Simulation summary

As4In5P (space group I-4m2) by HSE06 => computed band-gap energy 0.53 eV
MnNb2Ta2 (space group Fmmm) by LDA => computed band-gap energy 0.00 eV
C4Si2VW (space group P3m1) by r2SCAN => computed band-gap energy 0.00 eV
Au5Mn (space group Cmmm) by HSE06 => computed band-gap energy 0.00 eV
AsPRu (space group Pmn21), +2% biaxial strain parallel to (001) by PBEsol => computed band-gap energy 0.39 eV; vs experiment: unstrained AsPRu (phase not stated): optical gap = 0.8 eV (298 K, approximate, sintered powder, diffuse reflectance)
TaNb4 (space group I4/mmm), on the lattice of TaMo4 by PBEsol => computed band-gap energy 0.00 eV
Ca4SnP (space group P4/mmm) by HSE06 => computed band-gap energy 0.00 eV
RhAu2Zn3 (space group P4/mmm), on the lattice of RhNi2Zn3 by HISS => computed band-gap energy 0.00 eV
PtRu (space group Pmma) by AM05+SOC => computed band-gap energy 0.00 eV
AgPdZr (space group P4/nmm) by TM => computed band-gap energy 0.00 eV
AgSe2Y (space group P-421m) by r2SCAN => computed band-gap energy 1.36 eV
CoIr3Sb4Te4 (space group R3), -2.4% biaxial strain parallel to (0001) by HSE06 => computed band-gap energy 0.99 eV
GaMnNi2 (space group P4/mmm) by HSE06 (remark: doubtful: it relaxed to a cell whose proportions differ from the given one's by over 8%) => computed band-gap energy 0.00 eV; vs experiment: GaMnNi2 (phase not stated): band gap = 0 eV (metallic, no gap)
Co2ScZr (space group Fm-3m) by HSE06 => computed band-gap energy 0.00 eV
ZrS2 (space group R-3m), +0.5% biaxial strain in the (0001) plane by GW (G0W0@r2SCAN) => computed band-gap energy 1.93 eV; vs experiment: unstrained ZrS2 (phase not stated): band gap = 1.68 eV (indirect)
titanium(III) nitride (space group P-6m2), cell parameters taken from MoN by PBEsol => computed band-gap energy 0.00 eV; vs experiment: unstrained TiN (rock-salt (B1), Fm-3m): band gap = 0 eV (a metal, no gap)
Al4N3P (space group P-43m), at 12 GPa by revPBE0 (remark: doubtful) => computed band-gap energy 1.19 eV
Li2SnTe4Zn (space group I-42m) by PBEsol => computed band-gap energy 0.53 eV
BaAg2SiSe2Te2 (space group C2) by HSE06 => computed band-gap energy 1.24 eV
Sr2ThLi2Se5 (space group C2/m) by DD-RSH-CAM => computed band-gap energy 2.43 eV
Al2K2Se3Te (space group C2), cell parameters taken from Ag2Al2Se3Te by AM05 => computed band-gap energy 2.06 eV
TiAl3-type Pt3Ta by SCAN+rVV10 => computed band-gap energy 0.00 eV
CuHfMoTi (space group P4mm) by WC => computed band-gap energy 0.00 eV
BaRh2Sn (space group R-3m), +1.5% strain applied along the [0001] axis by HSE06 => computed band-gap energy 0.00 eV
BaMgO2 (space group Pnma) by LDA => computed band-gap energy 3.16 eV
rutile-type ZrO2 (space group P42/mnm) by HSEsol => computed band-gap energy 5.22 eV; vs experiment: ZrO2 (phase not stated): band gap = 5.6 eV
AuIS (space group P-1) by HSE06+D3(BJ) => computed band-gap energy 0.77 eV
AlGaN5Sc3 (space group R3m), +3% strain applied along the [0001] axis by PBEsol => computed band-gap energy 2.17 eV
AgMg4Rh (space group P4/mmm) by LAK => computed band-gap energy 0.00 eV
Cl3Te (space group Cm), at 6 GPa by rVV10 => computed band-gap energy 2.28 eV
AlMgMn (space group Pmmm) by r2SCAN => computed band-gap energy 0.00 eV
wurtzite-derived magnesium germanium nitride by DD-r2SCANH => computed band-gap energy 4.90 eV; vs experiment: MgGeN2 (Pna21): band gap = 4.28 eV (film, optical transmittance)